Calculated properties

Sr<sub>2</sub>TiSnO<sub>6</sub> in No. 123 by rigid-ion Morse (force field) -> atomic volume 12.8 Å3/atom
ordered Sn<sub>0.5</sub>Ge<sub>0.5</sub>O<sub>2</sub> in No. 65, uniaxially strained by +1.5% along [010] by DFT (r2SCAN) -> atomic volume 10.9 Å3/atom
HfZrO4 in P21/m by PET-OMAD-S (machine-learned potential) -> atomic volume 20.6 Å3/atom
Hf<sub>6</sub>Ni<sub>7</sub>Ga<sub>8</sub>Al<sub>8</sub> in No. 225 by DFT-PBE -> atomic volume 15.1 Å3/atom
SiO2 in P6222 by BLYP+D3(BJ) -> atomic volume 13.9 Å3/atom; vs measured: volume = 13.23 Å³/atom (diffraction)
PbSrSn2Se6 in Imm2 by AM05 -> atomic volume 28.9 Å3/atom
ordered Ge<sub>0.1</sub>Si<sub>0.9</sub> in No. 8, at 1.5 GPa by DFT-PBEsol -> atomic volume 20.1 Å3/atom
SnSi<sub>2</sub>O<sub>6</sub> in No. 21 by r2SCAN+rVV10 -> atomic volume 16.0 Å3/atom